At the r2SCAN meta-GGA level, lead on the antimony site (PbSb) (site 2 of 2) in a sheet of GST124 (GeSb$_{2}$Te$_{4}$) (12.5% Pb) shows a thickness excluding van der Waals radii of 11.20 Å, a mean dopant-site bond length (CN = 6) of 3.183 Å and a ΔA$_{atom}$/A$_{atom}$ of 0.089 %.
At the GGA-PBEsol level, a (100) surface slab of barium hydride chloride (BaHCl) (about 9 Å thick, with Ca for the outermost Ba) shows a thickness excluding van der Waals radii of 6.292 Å and a nearest-neighbour distance from a substitution site to the rest of the slab of 2.188 Å.
According to r2SCAN meta-GGA, V$_{4}$Fe$_{4}$BiAs$_{3}$ (vanadium iron bismuth arsenide) (space group P$\bar{4}$3m) has a crystallographic density D$_{x}$ of 8.256 g/cm3, a mean nearest-neighbour distance of 2.387 Å, a unit cell dimension a of 5.574 Å, a mean separation ⟨d⟩ between arsenic and its 4 closest neighbors of 2.388 Å and a mean separation ⟨d⟩ between bismuth and its 4 closest neighbors of 2.494 Å.
According to DFT-LDA, iodine on the sulfur site (IS) in a sheet of molybdenum disulfide (MoS$_{2}$) (7.14% I) (remark: doubtful) has a work function Φ of 4.60 eV.
At the GGA-PBE level, the neutral fluorine self-interstitial (F$_{\mathrm{i}}$) in fluorite cadmium fluoride (24-atom cell) shows a max. displacement of host atoms of 0.097 Å.
According to rev-vdW-DF2, iodine on the sulfur site (IS) in Pd$_{2}$Se$_{3}$S (space group P2$_{1}$) (1 in 4) has a DOS near E$_{F}$ (about ±0.4 eV) of 0.362 states/eV per atom.
According to PW91, rutile titanium dioxide (remark: doubtful: it includes the strain energy of another functional's geometry) has a formation energy from the elements of -3.12 eV/atom. As measured, it has a formation enthalpy of -943.9 kJ/mol (298 K, CODATA review of thermochemical data).
According to r2SCAN meta-GGA, Cl substituting for S (site 1 of 2) in CsAg3S2 (space group C2/m) (1 in 12) has a unit cell dimension a of 16.07 Å, a unit-cell edge length b of 4.304 Å, a lattice parameter c of 9.209 Å, a mean dopant-site bond length (CN = 4) of 2.970 Å and a change in cell volume per atom of 0.586 %.
According to HSE06@PBE, a (11$\bar{2}$0)-oriented surface of wurtzite aluminum phosphide (space group P6$_{3}$mc) (5.8 Å film) has a computed bandgap energy of 2.03 eV. In experiments on bulk AlP (F-43m), the band gap is 2.45 eV (300 K, indirect).
At the GGA-PBEsol level, Sc$_{6}$GaB$_{2}$Al$_{3}$N$_{12}$ (space group P31m) (remark: doubtful: the cell and its end members may not have kept one structure) shows an E$_{mix}$ (ref. Sc$_{2}$GaAlN$_{4}$ and Sc$_{2}$BAlN$_{4}$, both P3m1) of -18.48 meV atom⁻¹.
At the GGA-PBE level, a neutral zirconium antisite on the selenium site (ZrSe) (site 4 of 5) in a sheet of Hf$_{2}$ZrSe$_{5}$Te (27-atom cell, from the pure elements) (remark: doubtful: it includes the strain energy of another functional's geometry) shows a defect formation enthalpy ΔH$_{f}$ of 4.23 eV.
According to DFT-LDA, a (110)-oriented surface of cubic potassium antimonide (17.4 Å film) has a surface energy σ of 0.31 J/m^2.